Computed values

formula, space group, case, theory, remark, result, experimental value
SrCaTi2O6, I4mm, -, PBEsol, -, volumetric mass density 4.510 g/cm3; nearest-neighbor distance averaged over all atoms 2.020 angstrom; lattice parameter a 5.460 angstrom; lattice constant c 7.891 angstrom; average distance from the Ca site to its 12 nearest neighbors 2.766 angstrom, -
Sc5AlN6, R3, on the lattice of Ga5AlN6, TPSS, -, calculated Eg (direct) 3.327 eV, -
Na2CoMnO4, P2/c, -, PBE+U, -, E_f -1.8 eV atom⁻¹, -
Fe3Co, Pm-3m, at the lattice parameters of Fe3Pt, LDA, -, magnetic moment 2.3 μB/atom, "unstrained Fe0.75Co0.25 (alloy, Im-3m): saturation moment per atom = 2.45 μB (magnetization)"
TaTi2ReS8, P2/m, -, r²SCAN+D3(BJ), -, E_f -1.2 eV atom⁻¹, -
RbGeBrI2, Cm, +3.6% [001] uniaxial strain, PBE0, -, calculated Eg (direct) 2.262 eV, -
SrSnF4, P4/nmm, -, rev-vdW-DF2, -, E_f -3.2 eV atom⁻¹, -
CdZnSe2, P63mc, -, PBEsol, -, E_f -0.6 eV atom⁻¹, -
YInAlN3, P3m1, -, LDA, -, electron band mass 0.42 m₀, -
cubic CdF2, -, -1.5% [110] uniaxial strain, PBEsol, without LO-TO splitting, highest optical phonon frequency at Γ 308 1/cm, "unstrained CdF2 (Fm-3m): highest zone-centre phonon = 315 cm⁻¹ (300 K, Raman scattering)"
Ruddlesden-Popper Ba2PbO4, I4/mmm, -, PBE, -, lattice parameter a 4.392 angstrom; lattice constant c 13.42 angstrom; volumetric mass density 7.000 g/cm3; nearest-neighbor distance averaged over all atoms 2.305 angstrom; shortest bond length from O to its first coordination sphere 2.186 angstrom; maximum first-shell O–neighbour separation r_max 2.196 angstrom, "a = 4.305, c = 13.273 Å, density = 7.34 g/cm³ (tetragonal)"
Co2NiCu, Cm, -, PBEsol, -, magnetic moment 1.0 μB/atom, -
Tl5GaBi6, I4/mmm, -, PET-OMAD-S (machine-learned potential), -, atomic volume 29 A^3/atom, -
CdHgZnS3, P3m1, -2.4% (0001) biaxial strain, PBE0, -, calculated Eg (direct) 1.990 eV, -
MnNiP, P-62m, +0.8% (0001) biaxial strain, PET-OMat-S (machine-learned potential), -, atomic volume 11 A^3/atom, -
Ni3SnPbS2, R-3m, +2% (0001) biaxial strain, PET-MAD-S 1.6 (machine-learned potential), -, ΔE vs. the undeformed cell 3.368 meV atom⁻¹; mean in-plane stress σ∥ (positive = tensile) 1.554 GPa, -